Simulation summary

| crystal | symmetry | theory | result | observed |
|---|---|---|---|---|
| CuSe2O5 | C2/c | r2SCAN+U+rVV10 | largest atomic moment 0.69 μB; magnetisation 0.00 T; lead of parallel spins over the best other order -17 meV per magnetic atom | ordered moment = 0.52 μB (for Cu, at 6 K, by neutron diffraction, on a single crystal) |
| cobalt blue (Al2CoO4) | - | r2SCAN+U | largest atomic moment 2.50 μB; magnetisation 0.00 T; lead of parallel spins over the best other order -10.5 meV per magnetic atom | ordered moment = 1.9 μB (spinel, for Co, 3 K, neutron powder diffraction) |
| NiFeCrSnO6 | R3 | r2SCANh | largest atomic moment 3.96 μB; magnetisation 0.00 T; lead of parallel spins over the best other order -44 meV per magnetic atom | - |
| tetragonal scandium cobalt nickel boride (ScCo2NiB) | P4/mmm, No. 123 | DFT (r2SCAN) | largest atomic moment 1.20 μB; magnetisation 0.00 T; size of the spin polarisation at Fermi level 0.00 %; lead of parallel spins over the best other order -45 meV per magnetic atom | - |